DFT results

r2SCAN meta-GGA gives Ni$_{3}$Ga (No. 139) (+0.75% uniaxial strain along [110]) a lattice constant a of 3.659 Å, a lattice constant c of 6.619 Å, a density of 9.214 g/cm³, a mean distance to the nearest neighbour of 2.467 Å, a shortest distance from Ga to its first shell of neighbours of 2.467 Å and a longest distance from Ga to its first shell of neighbours of 2.594 Å. r2SCAN meta-GGA gives Zr$_{6}$CrAs$_{2}$ (No. 189) (at 10 GPa) a lattice constant a of 7.336 Å, a lattice constant c of 3.534 Å, a density of 7.553 g/cm³, a mean distance to the nearest neighbour of 2.696 Å, a shortest distance from Cr to its first shell of neighbours of 2.540 Å and a longest distance from Cr to its first shell of neighbours of 2.540 Å. r2SCAN meta-GGA predicts that BaLuAgS$_{3}$ (No. 63) (+1% biaxial strain in the (001) plane) has a lattice constant a of 4.121 Å, a lattice constant b of 13.82 Å, a lattice constant c of 10.17 Å, a density of 5.920 g/cm³, a mean distance to the nearest neighbour of 2.644 Å and a shortest distance from Ag to its first shell of neighbours of 2.483 Å. r2SCAN meta-GGA predicts that Y12AlSn3 (P4/mmm) has a lattice constant a of 4.821 Å, a lattice constant c of 19.29 Å, a density of 5.370 g/cm³, a mean distance to the nearest neighbour of 3.395 Å, a shortest distance from Y to its first shell of neighbours of 3.371 Å and a longest distance from Y to its first shell of neighbours of 3.431 Å. r2SCAN meta-GGA predicts that InGaAl4Sb4P2 (Cm) has a lattice constant a of 22.07 Å, a lattice constant b of 4.235 Å, a lattice constant c of 7.366 Å, a density of 4.305 g/cm³, a mean distance to the nearest neighbour of 2.522 Å and a β of the conventional cell of 109.5 °. r2SCAN meta-GGA predicts that Au$_{4}$In$_{3}$Sb$_{3}$ (No. 156) (-1% biaxial strain in the (0001) plane) has a lattice constant a of 4.539 Å, a lattice constant c of 13.45 Å, a density of 10.36 g/cm³, a mean distance to the nearest neighbour of 2.819 Å, a shortest distance from Au to its first shell of neighbours of 2.776 Å and a longest distance from Au to its first shell of neighbours of 3.097 Å. r2SCAN meta-GGA gives Sr2Pd4As3 (I-4m2) (+1% biaxial strain in the (001) plane) a lattice constant a of 4.381 Å, a lattice constant c of 19.78 Å, a density of 7.224 g/cm³, a mean distance to the nearest neighbour of 2.662 Å, a shortest distance from Sr to its first shell of neighbours of 3.258 Å and a longest distance from Sr to its first shell of neighbours of 3.458 Å. r2SCAN meta-GGA predicts that Ag2CdGeTe4 (I-42m) has a lattice constant a of 6.362 Å, a lattice constant c of 12.74 Å, a density of 5.869 g/cm³, a mean distance to the nearest neighbour of 2.693 Å, a shortest distance from Te to its first shell of neighbours of 2.627 Å and a longest distance from Te to its first shell of neighbours of 2.878 Å. When C7H5NO5 (P-1) is measured, a = 5.123, b = 8.776, c = 9.268 Å (120 K, X-ray diffraction, on the paper's own axes). r2SCAN+D3(BJ) gives C7H5NO5 (P-1) a lattice constant a of 5.024 Å, a lattice constant b of 8.687 Å, a lattice constant c of 9.233 Å, a density of 1.763 g/cm³ and a mean distance to the nearest neighbour of 1.152 Å. r2SCAN meta-GGA gives Ni2GeSi (Pmc21) a lattice constant a of 3.377 Å, a lattice constant b of 5.707 Å, a lattice constant c of 5.229 Å, a density of 7.188 g/cm³, a mean distance to the nearest neighbour of 2.292 Å and a shortest distance from Ni to its first shell of neighbours of 2.268 Å. HSE06 hybrid DFT predicts that BaCuAlF6 (P312) (at 1.5 GPa) has a lattice constant a of 5.467 Å, a lattice constant c of 5.238 Å, a density of 4.186 g/cm³, a mean distance to the nearest neighbour of 1.945 Å and a mean distance from the Cu site to its 6 nearest neighbours of 2.233 Å. As measured, C6H2F4 (P21/c) has a = 4.472, b = 10.285, c = 6.342 Å (single crystal, 135 K, single-crystal diffraction, on the paper's own axes). r2SCAN+D3(BJ) gives tetrafluorobenzene (No. 14) (at 6 GPa) a lattice constant a of 4.154 Å, a lattice constant b of 9.243 Å, a lattice constant c of 5.593 Å, a density of 2.386 g/cm³, a mean distance to the nearest neighbour of 1.249 Å and a shortest distance from F to its first shell of neighbours of 1.337 Å. DFT (PBEsol) gives Fe6GaGe (P4/mmm) a lattice constant a of 3.593 Å, a lattice constant c of 7.194 Å, a density of 8.537 g/cm³, a mean distance to the nearest neighbour of 2.539 Å, a shortest distance from Fe to its first shell of neighbours of 2.539 Å and a longest distance from Fe to its first shell of neighbours of 2.545 Å. As measured, CoN (F-43m) has a = 4.28 Å (zinc blende). r2SCAN meta-GGA gives zinc-blende cobalt mononitride a lattice constant a of 4.220 Å, a density of 6.448 g/cm³, a mean distance to the nearest neighbour of 1.827 Å, a shortest distance from N to its first shell of neighbours of 1.827 Å and a longest distance from N to its first shell of neighbours of 1.827 Å. r2SCAN meta-GGA predicts that ordered Ta$_{0.25}$Nb$_{0.75}$CoP (No. 6) (at 6 GPa) has a lattice constant a of 6.054 Å, a lattice constant b of 3.549 Å, a lattice constant c of 6.856 Å, a density of 9.235 g/cm³, a mean distance to the nearest neighbour of 2.321 Å and a shortest distance from Ta to its first shell of neighbours of 2.536 Å. HSE06+D3 gives GeCl2Br2 (C2/c) (at 4.5 GPa) a lattice constant a of 11.15 Å, a lattice constant b of 5.047 Å, a lattice constant c of 9.960 Å, a density of 3.996 g/cm³, a mean distance to the nearest neighbour of 2.165 Å and a shortest distance from Cl to its first shell of neighbours of 2.110 Å. DFT (PBEsol) predicts that HgZn$_{2}$Te$_{3}$ (No. 44) has a lattice constant a of 4.387 Å, a lattice constant b of 13.16 Å, a lattice constant c of 6.226 Å, a density of 6.597 g/cm³ and a mean distance to the nearest neighbour of 2.657 Å. As measured, CdGeP2 (I-42d) has a = 5.74, c = 10.776 Å (chalcopyrite, 298 K) and a density of 4.48 g/cm³ (chalcopyrite). r2SCAN meta-GGA gives chalcopyrite cadmium germanium phosphide (No. 122) a lattice constant a of 5.761 Å, a lattice constant c of 10.83 Å, a density of 4.563 g/cm³ and a mean distance to the nearest neighbour of 2.394 Å. r2SCAN meta-GGA predicts that As3N5 (C2/c) (at 5 GPa) has a lattice constant a of 8.740 Å, a lattice constant b of 6.088 Å, a lattice constant c of 9.734 Å, a density of 4.220 g/cm³, a mean distance to the nearest neighbour of 1.720 Å and a shortest distance from As to its first shell of neighbours of 1.657 Å. When SiO2 (Cc) is measured, a = 18.49, b = 4.991 Å (single crystal, single-crystal X-ray diffraction, on the paper's own axes) and the density is 2.27 g/cm³ (tridymite (monoclinic)). HSE06 hybrid DFT gives silica (No. 9) a lattice constant a of 5.102 Å, a lattice constant b of 8.775 Å, a lattice constant c of 8.393 Å, a density of 2.125 g/cm³, a mean distance to the nearest neighbour of 1.605 Å and a β of the conventional cell of 91.21 °. r2SCAN meta-GGA gives PbZnTe$_{2}$ (No. 122) a lattice constant a of 6.965 Å, a lattice constant c of 12.08 Å, a density of 5.980 g/cm³ and a mean distance to the nearest neighbour of 2.783 Å. DFT (PBEsol) gives LiMnSb (No. 129) (remark: not the ground state) a lattice constant a of 4.371 Å, a lattice constant c of 6.536 Å, a density of 4.884 g/cm³ and a mean distance to the nearest neighbour of 2.709 Å. DFT (PBEsol) predicts that Fe$_{2}$PdPtTe$_{8}$ (No. 12) (+1% biaxial strain in the (001) plane) has a lattice constant a of 10.70 Å, a lattice constant b of 7.806 Å, a lattice constant c of 8.585 Å, a density of 8.446 g/cm³, a mean distance to the nearest neighbour of 2.579 Å and a longest distance from Te to its first shell of neighbours of 2.733 Å. r2SCAN meta-GGA gives SrLaRu$_{2}$Ge$_{2}$ (No. 99) a lattice constant a of 4.358 Å, a lattice constant c of 7.184 Å, a density of 6.984 g/cm³, a mean distance to the nearest neighbour of 2.706 Å, a shortest distance from Ru to its first shell of neighbours of 2.500 Å and a longest distance from Ru to its first shell of neighbours of 2.513 Å. r2SCAN meta-GGA predicts that Pd$_{2}$Cu$_{2}$Ag$_{3}$ (No. 8) (+1% biaxial strain in the (010) plane) has a lattice constant a of 8.983 Å, a lattice constant b of 3.768 Å, a lattice constant c of 6.288 Å, a density of 10.46 g/cm³, a mean distance to the nearest neighbour of 2.711 Å and a shortest distance from Cu to its first shell of neighbours of 2.668 Å. r2SCAN meta-GGA gives Sn$_{3}$Ge$_{2}$Si$_{7}$ (No. 8) (+2.4% uniaxial strain along [001]) a lattice constant a of 13.41 Å, a lattice constant b of 4.014 Å, a lattice constant c of 11.84 Å, a density of 4.035 g/cm³, a mean distance to the nearest neighbour of 2.439 Å and a shortest distance from Sn to its first shell of neighbours of 2.550 Å. r2SCAN meta-GGA predicts that Cs4Li3AgTi2Te8 (C2) (+1% biaxial strain in the (001) plane) has a lattice constant a of 13.36 Å, a lattice constant b of 13.53 Å, a lattice constant c of 8.190 Å, a density of 4.365 g/cm³, a mean distance to the nearest neighbour of 2.948 Å and a shortest distance from Te to its first shell of neighbours of 2.621 Å. r2SCAN meta-GGA gives Sc$_{4}$Sb$_{3}$Se (No. 25) a lattice constant a of 4.094 Å, a lattice constant b of 6.830 Å, a lattice constant c of 7.110 Å, a density of 5.212 g/cm³ and a mean distance to the nearest neighbour of 2.899 Å. r2SCAN meta-GGA gives CuPt-ordered In2AsSb (R3m) (at 6 GPa) a lattice constant a of 4.335 Å, a lattice constant c of 21.30 Å, a density of 6.125 g/cm³, a mean distance to the nearest neighbour of 2.615 Å, a shortest distance from In to its first shell of neighbours of 2.569 Å and a longest distance from In to its first shell of neighbours of 2.743 Å. Experiment gives CdTe (F-43m) a density of 5.85 g/cm³ (polycrystal, hot-pressed). DFT (PBEsol) predicts that cinnabar cadmium telluride (No. 152) has a lattice constant a of 4.508 Å, a lattice constant c of 10.24 Å, a density of 6.632 g/cm³, a mean distance to the nearest neighbour of 2.825 Å, a shortest distance from Cd to its first shell of neighbours of 2.825 Å and a longest distance from Cd to its first shell of neighbours of 2.830 Å. r2SCAN meta-GGA predicts that TaNb$_{2}$Ni$_{2}$Al$_{7}$ (No. 8) (at 16 GPa) has a lattice constant a of 13.15 Å, a lattice constant b of 5.245 Å, a lattice constant c of 4.770 Å, a density of 6.810 g/cm³, a mean distance to the nearest neighbour of 2.582 Å and a shortest distance from Ta to its first shell of neighbours of 2.626 Å. DFT (PBEsol) gives Ag$_{5}$In$_{2}$Sn$_{2}$ (No. 164) (at 0.5 GPa) a lattice constant a of 4.696 Å, a lattice constant c of 9.473 Å, a density of 9.238 g/cm³, a mean distance to the nearest neighbour of 2.852 Å and a mean distance from the Ag site to its 6 nearest neighbours of 2.901 Å.